Calculated properties

| compound | symmetry | method | remark | result | experiment |
|---|---|---|---|---|---|
| trigonal PbB<sub>2</sub>F<sub>8</sub> | P-3m1 | HSE06 | - | calculated bandgap 7.5 eV | - |
| orthorhombic CsCN (cesium cyanide) | Pmmn | MACE-MPA-0 (machine-learned potential) | - | volume per atom 31 Å^3/atom | - |
| monoclinic Sc<sub>2</sub>Li<sub>2</sub>SiS<sub>6</sub> | Cc | PBEsol | - | elastic-constant Debye temperature T<sub>D</sub> 278.2 K | - |
| zinc-blende cadmium selenide | F-43m | OFR2 | - | direction-averaged hole mass m<sub>h</sub> (harmonic mean) 0.189 m₀ | CdSe (P63mc): hole mass = 0.6 m_e |
| cubic Ag<sub>3</sub>V | Pm-3m | r2SCAN | - | net magnetization 0.9 Bohr magnetons per atom | - |
| MnCu5Sb | P4/mmm | SCAN | - | density of states N(E) averaged over approximately E<sub>F</sub> ± 0.2 eV 0.386 states/eV per atom; spin polarization ratio near the Fermi energy -15.24 %; maximum spin magnetic moment on a single atom 3.834 μ_B | - |
| rhombohedral ZrKS<sub>2</sub> | R-3m | PET-OMAD-S (machine-learned potential) | - | K<sub>0</sub> 61 GPa | - |
| tetragonal calcium titanate | - | HSE06 | - | volume per atom 11 Å^3/atom | volume = 11.76 Å³/atom (298 K, diffraction) |
| MgIn2SnAs4 | Aem2 | r2SCAN | - | electron effective mass 0.04 m₀ | - |
| cubic ordered GeTe<sub>0.75</sub>Se<sub>0.25</sub> | Pm-3m | rMS-RPBEl | - | E<sub>f</sub> -0.1 eV per atom | - |
| Co2Au2InSb | P-6m2 | AM05 | doubtful: it includes the strain energy of another functional's geometry | E<sub>f</sub> 0.1 eV per atom | - |
| Nb2PdTe4 | C2/m | HSE06 | - | calculated bandgap 0.0 eV | - |